Crystal & Space group & Case & Functional & Remark & Result & lab value \\
\hline
Cs2RbCl3F12 & C2/m & - & HSE06 & without LO-TO splitting & highest optical phonon frequency at Γ 684 1/cm & - \\
hexagonal PaRhP & P-6m2, no. 187 & - & r²SCAN & - & net magnetization 0.00 μ_B/atom & - \\
monoclinic Bi2S2IBr & P21/m, no. 11 & - & HSE06+D3 & - & calculated minimum vertical gap between the valence and conduction bands 1.83 eV; theoretical density 6.13 g/cm3; decomposition energy ΔE_d (compound minus competing phases) 82 meV atom⁻¹ & - \\
GeSi2O6 & C2 & - & HSE06 & - & calculated minimum vertical gap between the valence and conduction bands 6.98 eV & - \\
trigonal Li3Sn3AsP2 & P31m, no. 157 & - & r²SCAN & - & calculated bandgap 0.56 eV & - \\
D022 TaPd3 & I4/mmm, no. 139 & - & r²SCAN & - & heat of formation -0.48 eV atom⁻¹ & formation enthalpy = -0.3742 eV/atom (direct synthesis calorimetry at 1473 K) \\
orthorhombic LuIr2BeB & Cmcm, no. 63 & - & r²SCAN & - & net magnetization 0.00 μ_B/atom & - \\
rhombohedral barium hexafluorosilicate & R-3m, no. 166 & - & r2SCAN+rVV10 & - & heat of formation -3.89 eV atom⁻¹ & formation enthalpy = -2894 kJ/mol (298 K) \\
orthorhombic LaSiH & Cmcm, no. 63 & - & r²SCAN & - & r2SCAN square-wire resistivity ρ (w = 8 nm, T = 300 K) 51.8 μΩ cm & - \\
wurtzite-derived Mg2PN3 & - & - & evGW0 from r2SCAN & - & minimum direct band gap (evGW0) 6.82 eV & - \\
trigonal Sn3SiS2F6 & P31m, no. 157 & - & HSE06 & - & calculated minimum vertical gap between the valence and conduction bands 2.36 eV & - \\
LuScPt2 & Fm-3m & wavelength: 633, thickness: 10 & PBEsol, from the optical spectrum & - & ω_p,intra 6.93 eV & - \\
orthorhombic CsNa2AuO2 & Pnnm, no. 58 & temperature: 300 & Boltzmann equation in PET-MAD, on a structure that the potential relaxed and DFT didn't & - & relative coherence contribution to the lattice thermal conductivity at 300 K (BTE, machine-learned potential) 10 %; relative weight of the four-phonon channel in the scattering of phonons that carry heat, from MLIP-based Boltzmann transport at 300 K 13 %; phonon mean free path at 50% cumulative lattice thermal conductivity at 300 K (BTE, machine-learning potential) 10.2 nm & - \\
trigonal AgSnSeI & P3m1, no. 156 & - & HSE06 & - & calculated minimum vertical gap between the valence and conduction bands 2.25 eV & - \\
Sc4Se4S & I4/m & wavelength: 633, thickness: 200 & PBEsol, from the optical spectrum & - & ω_p,intra 3.87 eV & - \\
clinopyroxene ZnSiO3 & C2/c & - & r2SCAN+rVV10 & - & static k value 8.1 & - \\